- Ta₂HfCN₂ (space group P3m1): PET-OMAD-S (machine-learned potential) formation energy -1.20 eV/atom
- Cd₂K₃Cl₇ (space group I4/mmm): PBEsol+U calculated smallest direct gap 2.703 eV
- MoW₂S₉ (space group Cmmm): PBE formation energy -0.09 eV/atom
- MoW (space group Cmme), (010) in-plane biaxial strain of -2%: EAM (force field) energy relative to the unstrained cell 21.49 meV/atom, mean in-plane stress, positive in tension -11.31 GPa
- TiSnPb₂O₆ (space group P4/mmm): BLYP volume 13.7 Å³/atom
- R8 Ge (space group R3̄): GFN1-xTB (tight binding) volume 22.4 Å³/atom [expt.: Ge (Fd-3m): volume = 22.64 Å³/atom (298 K, diffraction)]
- A-type Pr₂O₃, -1.5% uniaxial strain parallel to [11̄00]: PBE lattice constant a 3.798 Å, lattice constant c 6.034 Å, density 7.177 g/cm³, mean distance to the nearest neighbour 2.358 Å, shortest distance from Pr to its first shell of neighbours 2.301 Å, longest distance from Pr to its first shell of neighbours 2.690 Å [expt.: unstrained Pr2O3 (hexagonal, P-3m1): density = 7.07 g/cm³ (printed as relative density); unstrained Pr2O3 (trigonal, P-3m1): a = 3.859, c = 6.008 Å]
- BaNa2S2 (space group P-3m1): PBE+D3(BJ) calculated band gap 2.91 eV